Co2IrRuSi8 (R3m); PET-OMat-S (machine-learned potential); K_0 154 GPa
CdS3Zn2 (P3m1), +1.5% uniaxial strain parallel to [11-20]; DFT-PBE; lattice parameter a 3.946 angstrom; unit-cell edge length c 19.51 angstrom; crystal density 4.240 g cm⁻³; nearest-neighbor distance averaged over all atoms 2.385 angstrom; shortest Cd–neighbor distance in the first coordination shell 2.512 angstrom; longest center-to-vertex distance in the Cd coordination polyhedron 2.554 angstrom
Al3GaP2As2 (Fmm2); DFT-PBE; frequency of the lowest Γ-point optical mode (negative values denote imaginary frequencies) 103.8 cm⁻¹
FeNi (Cm), +2% biaxial strain in (001), no Poisson relaxation; DFT-PBE; average DOS within approximately ±0.2 eV of the Fermi level 0.809 states/eV per atom; spin polarisation of the electronic states near the Fermi level -59.37 %; max. atomic spin moment m_s 2.757 Bohr magnetons; strain energy per atom 10.40 meV per atom; half-trace of the in-plane stress tensor (compression negative) 7.304 GPa [lab value: unstrained Fe0.5Ni0.5 (alloy, Fm-3m): ordered moment 2.54 μB (single crystal, for Fe, 300 K, disordered, neutron scattering)]
InSb (F-43m), on the lattice of GaSb; DFT-PBE; nearest-neighbor distance averaged over all atoms 2.691 angstrom; mean distance d_avg of the 4 nearest atoms from the In site 2.691 angstrom
Ti2AlCu (P4/mmm); PET-OMat-S (machine-learned potential) (remark: without LO-TO splitting); highest Γ-point phonon frequency 310 cm⁻¹
LaO7ScSi2 (C2); PET-MAD-S 1.6 (machine-learned potential); atomic volume 12.7 A^3/atom
HfTi2Nb2N5 (R-3m), -1.2% uniaxial strain along [11-20]; DFT-PBEsol; atomic volume 10.1 A^3/atom
Ga2Al5P2As5 (R3m); PET-MAD-S 1.6 (machine-learned potential); Debye temperature from elastic constants 391.0 K
spinel Hf3N4; PET-OMat-S (machine-learned potential); polycrystalline longitudinal sound velocity 5.462 km/s; speed of sound (shear waves, polycrystal) 2.736 km/s; Debye temperature from elastic constants 385.7 K
rock-salt HLi; DFT-r2SCAN (remark: without LO-TO splitting); highest Γ-point phonon frequency 616 cm⁻¹ [lab value: highest zone-centre phonon 592 cm⁻¹ (zone-centre TO phonon)]
Al2CMo4N (P-3m1); SevenNet-l3i5 (machine-learned potential); elastic modulus C44 68.17 GPa; Poisson's ratio (Voigt–Reuss–Hill average) 0.354; polycrystalline longitudinal sound velocity 5.922 km/s; speed of sound (shear waves, polycrystal) 2.812 km/s; Debye temperature from elastic constants 397.8 K
In2WO6 (P42/mnm), -1% biaxial strain in the (001) plane; DFT-PBE; lattice parameter a 4.828 angstrom; unit-cell edge length c 9.716 angstrom; crystal density 7.470 g cm⁻³; nearest-neighbor distance averaged over all atoms 1.979 angstrom; shortest W–neighbor distance in the first coordination shell 1.934 angstrom; longest center-to-vertex distance in the W coordination polyhedron 1.935 angstrom
ordered Ge0.5Si0.5O2 (P321), biaxial ε_∥ = -2%, (0001) plane; DFT-r2SCAN; lattice strain perpendicular to the (0001) planes 0.616 %
Al4AsPSb2 (Pm), under an applied pressure of 4.5 GPa; DFT-PBE (remark: without LO-TO splitting); highest Γ-point phonon frequency 427 cm⁻¹
NiAs-type MoN; DFT (LDA); average DOS within approximately ±0.2 eV of the Fermi level 0.480 states/eV per atom; ⟨v_F⟩ 6.858 10⁵ m/s